| formula | space group | method | result | lab value |
|---|---|---|---|---|
| C17H6F4I2N2O | P-1, #2 | r2SCAN+rVV10 | electrons per atom (filled shells, N 2p) 3.5; band centre from the valence band top (filled shells, N 2p) -3.56 eV; electrons per atom (filled shells, I 5p) 4.8; band centre from the valence band top (filled shells, I 5p) -1.49 eV; electrons per atom (filled shells, F 2p) 5.2; band centre from the valence band top (filled shells, F 2p) -6.10 eV | - |
| La2Mg2Sb2N | I4/mmm, #139 | r²SCAN | elastic constant (C11) 110 GPa; elastic constant (C12) 58.1 GPa; elastic constant (C13) 24.3 GPa; elastic constant (C33) 135 GPa; elastic constant (C44) 28.0 GPa; elastic constant (C66) 86.7 GPa | - |
| SrMgZn2Ge2 | P-3m1, #164 | r²SCAN | interband ε2 (0.5 eV) 5.7; interband ε2 (0.75 eV) 12; interband ε2 (1 eV) 13; interband ε2 (1.25 eV) 13; interband ε2 (1.5 eV) 19; interband ε2 (2 eV) 23 | - |
| MnB2 | Immm | r²SCAN | volume 7 Å³/atom | MnB2 (P6/mmm): volume = 7.93 Å³/atom (diffraction) |
| CaY3Pt2 | Pmc2_1, #26 | r²SCAN | formation energy -0.9 eV/atom | - |
| RbIn4Br5 | I4/m, #87 | r2SCAN+rVV10 | nearest neighbours (In–Br) 3.24 Å; nearest neighbours (Rb–Br) 3.30 Å | - |
| La6IrCl11 | C2/m, #12 | r2SCAN+rVV10 | energy above hull 0.0 meV/atom; cohesive energy 5.15 eV/atom; density 4.71 g/cm³; formation energy with spin-orbit coupling -2.511 eV/atom | - |
| BaAlGe | P6_3/mmc, #194 | r²SCAN | mean Bader charge (Ba) 1.16 e; mean Bader charge (Al) 1.04 e; mean Bader charge (Ge) -2.20 e | - |
| BaCaPd2In4 | Amm2, #38 | r²SCAN | nearest neighbours (Pd–In) 2.75 Å; nearest neighbours (Ca–Pd) 2.99 Å; nearest neighbours (Ba–Pd) 3.00 Å | - |
| CaMg5Sn6 | Immm, #71 | r²SCAN | interband ε2 (0.5 eV) 87; interband ε2 (0.75 eV) 35; interband ε2 (1 eV) 22; interband ε2 (1.25 eV) 12; interband ε2 (1.5 eV) 9.0; interband ε2 (2 eV) 15 | - |
| Sr3O2(AsO4) | Cmc2_1, #36 | r²SCAN | formation energy -2.5 eV/atom | - |
| Ba2PtSn | P2_1/m, #11 | r²SCAN | nearest neighbours (Pt–Sn) 2.71 Å; nearest neighbours (Ba–Pt) 3.14 Å | - |
| Ba3MgGa | Cmcm, #63 | r2SCAN+rVV10 | field gradient Vzz (Mg) -0.15 ×10²¹ V/m²; field gradient's asymmetry (Mg) 0.33; quadrupole coupling size (Mg) 0.733 MHz; highest NQR line (Mg) 0.215 MHz; field gradient Vzz (Ga) 0.54 ×10²¹ V/m²; field gradient's asymmetry (Ga) 0.46 | - |
| NbNiAl | I4mm, #107 | r²SCAN | interband ε2 (0.5 eV) 41; interband ε2 (0.75 eV) 44; interband ε2 (1 eV) 33; interband ε2 (1.25 eV) 38; interband ε2 (1.5 eV) 26; interband ε2 (2 eV) 20 | - |
| calcium dodecaboride | Fm-3m, #225 | r²SCAN | elastic constant (C11) 407 GPa; elastic constant (C12) 105 GPa; elastic constant (C44) 236 GPa | - |
| tetragonal sodium tetrathiophosphate | P-42_1c, #114 | r²SCAN | mean Bader charge (Na) 0.87 e; mean Bader charge (P) 1.50 e; mean Bader charge (S) -1.03 e | - |